DFT results

At the r2SCAN meta-GGA level, orthorhombic Sc-Ag compound Sc6Ag5(121) surface (Immm) shows a surface energy of 1.25 J/m2.

At the r2SCAN meta-GGA level, Na2Si2O5 (P21) shows a volume of 13.0 Å³/atom. When Na2Si2O5 (P21/c) is measured, the volume is 12.80 Å³/atom (diffraction).

At the r2SCAN+U level, AgCuRh2O4 (P-6m2) shows a volume of 12.2 Å³/atom.

According to r2SCAN meta-GGA, rhombohedral Au-In-Bi compound Au2In4Bi (R-3m) has a density of 9.78 g/cm³, an energy above competing phases of 72 meV/atom, a cohesive energy of 2.87 eV/atom and a states at Fermi level of 0.39 per eV per atom.

At the HSE06 hybrid DFT level, tetragonal Cu4MgNb2Te8 (copper magnesium niobium telluride) (I-4m2) shows a calculated band gap of 1.46 eV.

At the r2SCAN+DMFT at 600 K with a U on the anions level, tetragonal MgV2O4 (magnesium vanadium oxide) (I41/a) (double counting: following, bands: r2scan, kelvin: 600, wavelength: 633) shows a reflectance at 633 nm by DMFT of 9 %, an absorption coefficient at 633 nm by DMFT of 7.2 per μm, a photon energy at which an insulator's absorption reaches 5 per μm by DMFT of 1.7 eV and a solar absorptance of an insulator's 200 nm film by DMFT of 48 %.

According to HSE06 hybrid DFT, monoclinic AlSiAsO5 (C2/m) has a calculated band gap of 4.84 eV.

According to r2SCAN+rVV10, cubic HgCd3Se4 (mercury cadmium selenide) (P-43m) (temperature: 300) has a lattice thermal conductivity along c at 300 K by the Boltzmann equation in r2SCAN of 1.18 W/(m K).

According to Boltzmann equation in r2SCAN+rVV10, with Zn's mass set to 9, trigonal Zn4GeTe5 (P3m1) (temperature: 300, mass of: Zn, mass: 9.0) has a mean lattice thermal conductivity at 300 K by the Boltzmann equation in r2SCAN, with one element's mass changed of 4.71 W/(m K), a lattice thermal conductivity in its best direction at 300 K by the Boltzmann equation in r2SCAN, with one element's mass changed of 5.85 W/(m K), a lattice thermal conductivity in its worst direction at 300 K by the Boltzmann equation in r2SCAN, with one element's mass changed of 2.43 W/(m K), a ratio of the best direction's lattice thermal conductivity to the worst's at 300 K by the Boltzmann equation in r2SCAN, with one element's mass changed of 2.41, a mean lattice thermal conductivity with one isotope of each element at 300 K by the Boltzmann equation in r2SCAN, with one element's mass changed of 4.90 W/(m K) and a mean width of the phonons, as a share of their frequency, at 300 K by the Boltzmann equation in r2SCAN, with one element's mass changed of 1.60 %.

At the HSE06 hybrid DFT level, monoclinic HfTiO4 (hafnium titanium oxide) (P21) shows a calculated band gap of 4.14 eV. As measured, HfTiO4 (orthorhombic, Pbcn) has an optical gap of 3.42 eV (nanostructure, nanocrystalline sputtered film, allowed indirect transition, optical transmission).

According to r2SCAN meta-GGA, orthorhombic Ir2PtTeSe5 (Pnma) has a magnetic moment of 0.00 μB/atom.

At the r2SCAN meta-GGA level, tetragonal AgTlGeTe3 (P4/mcc) shows a shear modulus of 7 GPa and a Young's modulus of 19 GPa.

At the r2SCAN+rVV10 level, hexagonal Ba3N (barium nitride) (P63/mcm) shows a shear modulus of 6 GPa and a Young's modulus of 15 GPa.

According to Meep, on r2SCAN with the gap of HSE06, monoclinic SrCa6Pd3O12 (strontium calcium palladium oxide) (P2/c) has a wire-grid extinction ratio at 193 nm of 38.5 dB and a wire-grid transmittance at 193 nm of 27 %.

According to a fit to the RPA's screening (on r2SCAN's bands), orthorhombic Sb2S5 (Ama2) has an inverse range of the screening of 1.20 Å⁻¹.

According to r2SCAN meta-GGA, orthorhombic Ta-W compound Ta6W (Cmmm) has a formation energy of 0.07 eV/atom.

At the HSE06 hybrid DFT level, tetragonal Hg2CdZnS4 (mercury cadmium zinc sulfide) (P-42m) shows a calculated least direct gap of 1.42 eV.

According to r2SCAN meta-GGA, hexagonal ScZr2B6 (scandium zirconium boride) (P6/mmm) has a magnetic moment of 0.00 μB/atom.

According to r2SCAN meta-GGA, the (21-30) surface of WC-type VN (P-6m2) has a surface energy of 3.62 J/m2.

At the HSE06+D3 level, Sb2OSeS (P21/m) shows a density of 5.87 g/cm³ and an energy above competing phases of 52 meV/atom.

According to r2SCAN meta-GGA, the (001) facet of tetragonal LaNiC (lanthanum nickel carbide) (P42/mmc) (spin-unpolarized) has a surface energy of 1.59 J/m2.

At the HSE06 hybrid DFT level, monoclinic MgZr4N6 (magnesium zirconium nitride) (C2/m) shows a calculated least direct gap of 1.75 eV, a density of 5.60 g/cm³ and an energy above competing phases of 23 meV/atom.

According to r2SCAN+rVV10, rhombohedral Sn2CuIr2ZrHfLi (R3m) (temperature: 300) has a lattice thermal conductivity in its best direction at 300 K by the Boltzmann equation in r2SCAN of 1.14 W/(m K), a mean lattice thermal conductivity with one isotope of each element at 300 K by the Boltzmann equation in r2SCAN of 1.12 W/(m K), a share of the heat-carrying phonons' scattering that is by four-phonon collisions at 300 K by the Boltzmann equation in r2SCAN of 32.0 %, a free path beyond which half of the heat is carried at 300 K by the Boltzmann equation in r2SCAN of 6.6 nm, a lattice thermal conductivity along a at 300 K by the Boltzmann equation in r2SCAN of 1.10 W/(m K) and a lattice thermal conductivity along b at 300 K by the Boltzmann equation in r2SCAN of 1.10 W/(m K).

According to HSE06 hybrid DFT, tetragonal BeH2 (beryllium hydride) (P41212) has a calculated band gap of 6.45 eV.

At the r2SCAN meta-GGA level, orthorhombic BeSiP2(101) surface (C222) shows an ionization potential of 5.82 eV.

At the r2SCAN+rVV10 level, rhombohedral Ca2ThN2 (calcium thorium nitride) (R-3m) shows a bulk modulus of 71 GPa.

According to r2SCAN meta-GGA, orthorhombic CaTi2O4 (calcium titanium oxide) (Cmcm) has a width of the clear window above the lowest plasmon of 2.28 eV, a width of the hyperbolic range of photon energy of 1.22 eV, a chroma C* of 17, a lightness L* of 62, a redness a* of 5 and a yellowness b* of 16.

At the r2SCAN+U level, trirutile MoCr2O6 shows a formation energy of -2.17 eV/atom.

According to Meep, on r2SCAN with the gap of HSE06, trigonal Bi4GeSe7 (P-3m1) has a wire-grid extinction ratio at 248 nm of 18.9 dB and a wire-grid transmittance at 248 nm of 52 %.

At the r2SCAN meta-GGA level, Mn2Ni8Ga3Al2Si (P4mm) shows a volume of 11.7 Å³/atom.

According to HSE06 hybrid DFT, rhombohedral B3O3F3 (R-3c) has a calculated band gap of 9.10 eV.

At the r2SCAN meta-GGA level, cubic Ag-Al compound Ag12Al17 (I-43m) shows a root-mean-square Fermi velocity of 8.10 10⁵ m/s, a plasma frequency along a of 5.75 eV, a plasma frequency along b of 5.75 eV and a plasma frequency along c of 5.75 eV.